{"formula": "Bi2GeO5", "sg": "Cmc21, No. 36", "case": "+1% equibiaxial strain in (001)", "expt.": "Bi2GeO5 (Cmc21): a = 15.667, b = 5.493, c = 5.376 Å (diffraction, on the paper's own axes)", "xc": "DFT (r2SCAN)", "lattice constant a [Å]": 15.88, "lattice constant b [Å]": 5.574, "c [Å]": 5.380, "density ρ [g cm⁻³]": 7.958, "average nearest-neighbor distance ⟨dNN⟩ [Å]": 1.956, "min. O–1NN distance [Å]": 1.735}
{"formula": "Fe7Al2 intermetallic", "sg": "P-3m1, No. 164", "case": "+2.4% equibiaxial strain in (0001)", "xc": "DFT (r2SCAN)", "lattice constant a [Å]": 4.194, "c [Å]": 7.405, "density ρ [g cm⁻³]": 6.548, "average nearest-neighbor distance ⟨dNN⟩ [Å]": 2.428, "min. Fe–1NN distance [Å]": 2.388, "longest Fe–X distance (X = first-shell neighbor) [Å]": 2.959}
{"formula": "isokite (MgCaPO4F)", "expt.": "density 3.32 g/cm³ (isokite, natural mineral, about 1.6 wt% SrO)", "xc": "DFT (r2SCAN)", "lattice constant a [Å]": 6.517, "lattice constant b [Å]": 8.733, "c [Å]": 6.917, "density ρ [g cm⁻³]": 3.256, "average nearest-neighbor distance ⟨dNN⟩ [Å]": 1.713, "interaxial angle β in the conventional cell [deg]": 112.5}
{"formula": "Cr3N", "sg": "P6322", "xc": "DFT (r2SCAN)", "lattice constant a [Å]": 4.633, "c [Å]": 4.306, "density ρ [g cm⁻³]": 7.055, "average nearest-neighbor distance ⟨dNN⟩ [Å]": 1.904, "min. Cr–1NN distance [Å]": 1.904, "longest Cr–X distance (X = first-shell neighbor) [Å]": 1.904}
{"formula": "WMo3N4", "sg": "Cmm2", "xc": "DFT (PBEsol)", "lattice constant a [Å]": 5.672, "lattice constant b [Å]": 5.689, "c [Å]": 4.930, "density ρ [g cm⁻³]": 11.02, "average nearest-neighbor distance ⟨dNN⟩ [Å]": 2.153}
{"formula": "mercury zinc telluride HgZn4Te5", "sg": "I-4m2, No. 119", "case": "at 8 GPa", "xc": "hybrid DFT (HSE06)", "lattice constant a [Å]": 4.209, "c [Å]": 29.97, "density ρ [g cm⁻³]": 6.882, "average nearest-neighbor distance ⟨dNN⟩ [Å]": 2.568, "min. Hg–1NN distance [Å]": 2.705, "longest Hg–X distance (X = first-shell neighbor) [Å]": 2.705}
{"formula": "Pd10ZnHg", "sg": "C2/m", "xc": "DFT (r2SCAN)", "lattice constant a [Å]": 9.209, "lattice constant b [Å]": 8.315, "c [Å]": 4.825, "density ρ [g cm⁻³]": 12.12, "average nearest-neighbor distance ⟨dNN⟩ [Å]": 2.722, "interaxial angle β in the conventional cell [deg]": 99.56}
{"formula": "C54 titanium digermanide", "case": "+0.5% equibiaxial strain in (001)", "expt.": "TiGe2 (Fddd): a = 8.611, b = 5.031, c = 8.789 Å (powder XRD, on the paper's own axes); unstrained TiGe2 (TiSi2 type, Fddd): density 6.69 g/cm³ (X-ray)", "xc": "DFT (r2SCAN)", "lattice constant a [Å]": 5.071, "lattice constant b [Å]": 8.668, "c [Å]": 8.715, "density ρ [g cm⁻³]": 6.698, "average nearest-neighbor distance ⟨dNN⟩ [Å]": 2.616, "min. Ge–1NN distance [Å]": 2.616}